Computed values

Rb2SCl4Br2 (#139) was studied in DFT (PBEsol), where its volume equals 27.9 Å³ per atom.

Within SevenNet-0 (machine-learned potential), FeLiBr2I2 (#5) (-1.5% isotropic strain within the (001) plane) is found to have a volume of 37.0 Å³ per atom.

AgLiCsF6 (#163) was studied in DFT (PBEsol), where its volume equals 17.6 Å³ per atom.

corundum-type In2S3 (uniaxial strain ∥ [11-20]: -1%) was studied in PET-OMAD-S (machine-learned potential), where its volume equals 21.9 Å³ per atom. Measurements on unstrained In2S3 (R-3c) find a volume of 21.83 Å³/atom (diffraction).

Within DFT (r2SCAN), V2MgO4 (#141) (under 5 GPa) is found to have a volume of 10.3 Å³ per atom. As measured, V2MgO4 (Fd-3m) at ambient pressure has a volume of 10.66 Å³/atom (diffraction).

PbPtMgLi (#216) was studied in LAK, where its volume equals 18.6 Å³ per atom.

C2ZnN2 (I-42d) (at 8 GPa) was studied in rVV10, where its volume equals 13.5 Å³ per atom.

NbPt (P2/m) was studied in DFT (PBEsol), where its volume equals 15.8 Å³ per atom.

ordered RbTe0.75Se0.25 (#6) was studied in DFT (PBEsol), where its volume equals 36.7 Å³ per atom.

Within PET-OMat-S (machine-learned potential), Pb6S2SeTe3 (#47) (-1.5% isotropic strain within the (001) plane) is found to have a volume of 31.4 Å³ per atom.

TiHfSr2O6 (#123) (under 5 GPa) was studied in DFT (PBEsol), where its volume equals 12.5 Å³ per atom.

LiLa2NbO6 (P21/c) (+0.5% uniaxial strain along [001]) was studied in PET-MAD-S 1.6+D3(BJ) (machine-learned potential), where its volume equals 12.6 Å³ per atom.

Within MACE-MPA-0 (machine-learned potential), Ni2CoSe4 (#12) (+1% isotropic strain within the (010) plane) is found to have a volume of 16.8 Å³ per atom.

Sb4TeSe3Cl4 (#156) was studied in r²SCAN+D3(BJ), where its volume equals 29.4 Å³ per atom.

Within DFT (r2SCAN), Ru2Ni3Al3Si2 (Amm2) (+1% biaxial strain in the (001) plane) is found to have a volume of 12.1 Å³ per atom.

Within PBEsol+D3(BJ), montroydite (HgO) (Pnma) (remark: doubtful: it relaxed to a cell whose proportions differ from the given one's by over 8%) is found to have a volume of 14.3 Å³ per atom. As measured, it has a volume of 16.07 Å³/atom (diffraction).